Calculations on ZnCdIn4O8 (F-43m, no. 216) with GGA-PBE yield a D_calc of 6.525 g/cm^3, a mean distance to the closest neighbouring atom of 2.158 angstrom, a cell length a of 9.201 angstrom, a Zn–neighbour distance averaged over the 4 closest atoms of 2.099 angstrom and a Cd–neighbour distance averaged over the 4 closest atoms of 2.198 angstrom.
With GGA-PBE, we obtain for the (11-20) surface plane of 2H delafossite silver cobaltite (4.3 Å film) a mean distance to the closest neighbouring atom of 1.905 angstrom, a film thickness measured between the outermost atomic centers of 2.854 angstrom and a shortest interatomic distance of 1.822 angstrom.
With GGA-PBEsol, we obtain for In3GaP4 (R3m, no. 160) a calculated maximum gap around the Fermi energy of 0.484 eV and a calculated HOMO-LUMO energy gap ΔEHL of 0.484 eV. Measurements on In0.75Ga0.25P (P63mc) find a band gap of 1.6 eV (nanostructure, 10 K, photoluminescence assigned to band-to-band emission).
Calculations on a neutral In vacancy (site 1 of 2) in ScInN2 (P2/m) (24-atom cell, from the pure elements) with GGA-PBEsol yield an energy of formation of 4.84 eV.
With GGA-PBEsol, we obtain for a neutral Si-on-Ge antisite (next to 4 Ge) in Ge3Si7 (R3m) (40-atom cell) a calculated maximum gap around the Fermi energy of 0.313 eV and a calculated HOMO-LUMO energy gap ΔEHL of 0.313 eV. In the lab, Si0.7Ge0.3 (alloy, amorphous) shows an optical gap of 1.5 eV (film, hydrogenated (a-SiGe:H), Tauc plot).
Calculations on the (010) surface plane of sodium metathioborate (NaBS2) (P21/c, no. 14) (8.2 Å film) with HSE yield a conduction band minimum below the vacuum level of 2.57 eV.
With PBEsol+D3(BJ), we obtain for the (110) surface plane of Li2ClF (P4/mmm, no. 123) (4.8 Å film) (remark: doubtful: the cells may differ in a second way, such as a distortion that only some of them made, so their differences needn't come from the stated change) a conduction band minimum below the vacuum level of 0.63 eV.
With r²SCAN, we obtain for ZrTi2Ga4 (I4/mmm, no. 139) an electronic density of states near the Fermi level (within about 0.4 eV) of 0.612 states/eV per atom.
With GGA-PBE, we obtain for the (001) surface plane of MnP-type vanadium monoarsenide (6.3 Å film) a mean distance to the closest neighbouring atom of 2.456 angstrom, a film thickness measured between the outermost atomic centers of 5.765 angstrom and a shortest interatomic distance of 2.432 angstrom.
Calculations on the (001) surface plane of Li4RhH4 (I4/m, no. 87) (6.0 Å film) with revPBE (remark: doubtful: it includes the strain energy of another functional's geometry) yield an E_surf of 0.62 J/m^2.
With optB88-vdW, we obtain for the neutral point defect H_i in Ga4PSb3 (Amm2, no. 38) (32-atom cell) a calculated HOMO-LUMO energy gap ΔEHL of 0.000 eV.
With PBE+D3(BJ), we obtain for a sheet of Sb2Se2Te (R-3m, no. 166) (1 layer) a cleaving energy of 0.43 J/m^2.
With GGA-PBEsol, we obtain for Li2HCl (R-3m, no. 166) an average volume per atom of 12.7 Å3/atom.
Calculations on KLiTaNbO6 (F-43m, no. 216) with SevenNet-l3i5 (machine-learned potential) yield a maximum phonon frequency at Γ (simulation cell) of 902.5 1/cm.
With r²SCAN, we obtain for Lu4S5O (C2, no. 5) a cell length a of 11.42 angstrom, a b-axis lattice constant of 6.461 angstrom, a lattice constant c of 6.793 angstrom, a D_calc of 6.721 g/cm^3, a mean distance to the closest neighbouring atom of 2.456 angstrom and a lattice angle β of the conventional cell of 120.3 deg.
With RPBE+D3, we obtain for BiAs3Sb4Se6Te6 (Pm, no. 6) (remark: doubtful: it includes the strain energy of another functional's geometry) a ΔH_mix relative to Bi2Sb2Se3Te3 (Cm) and As2Sb2Se3Te3 (Cm) of 14.00 meV/atom.
With TPSS, we obtain for W3MoB8 (P3m1, no. 156) (remark: doubtful: the average over energy may be far from the value at the Fermi level itself, and can even change the other way) an electronic density of states near the Fermi level (within about 0.4 eV) of 0.275 states/eV per atom.
Calculations on a sheet of Ge2SSe (Pmc21) (2 layers) with rev-vdW-DF2 yield a cleaving energy of 0.50 J/m^2.
Calculations on the point defect W_Nb in SbNbS4 (P-6m2, no. 187) (8.33% W) with PBE+D3(BJ) yield a cell length a of 3.411 angstrom, a lattice constant c of 12.04 angstrom, a doped-site bond distance d_avg, averaged over the 6 nearest neighbours of 2.443 angstrom and an atomic volume change ΔΩ/Ω0 of -0.093 %.
Calculations on NbSi2 (P3112) with r²SCAN yield an electronic density of states near the Fermi level (within about 0.4 eV) of 0.301 states/eV per atom.
With HSE, we obtain for a sheet of CuAlI4 (C2/m) (3 layers) a VBM depth below vacuum of 5.64 eV.
Calculations on the (110) surface plane of B2 AuMg (Pm-3m, no. 221) (18.4 Å film) with optB86b-vdW yield an electronic density of states near the Fermi level (within about 0.2 eV) of 0.318 states/eV per atom.
With GGA-PBE, we obtain for the neutral point defect Vac_Ti (site 1 of 3) in HfTiN2 (P1, no. 1) (24-atom cell) an electronic density of states near the Fermi level (within about 0.4 eV) of 0.321 states/eV per atom.
With GGA-PBEsol, we obtain for the (11-20) surface plane of ScInAl2N4 (P3m1, no. 156) (8.3 Å film) a calculated bandgap energy of 1.44 eV.
With PET-OMAD-S+D3(BJ) (machine-learned potential), we obtain for a sheet of 4H-stannic sulfide (4 layers) a cleaving energy of 0.53 J/m^2.
With r²SCAN, we obtain for the (100) surface plane of HfZr2Ti3N6 (C2/m, no. 12) (9.3 Å film) an E_surf of 2.62 J/m^2.
With HSE06@PBE, we obtain for Ga2TeSe (P63mc, no. 186) a calculated maximum gap around the Fermi energy of 1.080 eV and a calculated HOMO-LUMO energy gap ΔEHL of 1.080 eV. Measurements on GaTe0.5Se0.5 (alloy, monoclinic, C2/m) find a band gap of 1.8 eV (nanostructure, photoluminescence).
Calculations on the (11-20) surface plane of InAlBi2 (R-3m, no. 166) (4.3 Å film) with rev-vdW-DF2 yield a conduction band minimum below the vacuum level of 4.37 eV.
With r²SCAN, we obtain for the point defect Al_Si (site 3 of 15) in GeSi15 (Cm, no. 8) (1 in 45) (remark: doubtful) a substitutional energy of 0.60 eV.
Calculations on the (001) surface plane of Ta2NbC3 (Immm, no. 71) (18.9 Å film) with DFT-LDA (remark: doubtful: it includes the strain energy of another functional's geometry) yield an E_surf of 4.01 J/m^2.
Calculations on a sheet of SnSiSe4 with PW91 (remark: doubtful) yield an electronic density of states near the Fermi level (within about 0.4 eV) of 0.132 states/eV per atom.
Calculations on Al4GeO8 (C2/m, no. 12) with r²SCAN yield an average volume per atom of 9.9 Å3/atom.